{"compound": "CeRhAs", "space_group": "Pnma", "method": "MS2", "lattice parameter along the a axis [angstrom]": 7.060, "unit-cell edge length b [angstrom]": 4.330, "unit-cell parameter c [angstrom]": 7.412, "measured": "a = 7.535, b = 4.308, c = 7.365 Å (diffraction, on the paper's own axes)"}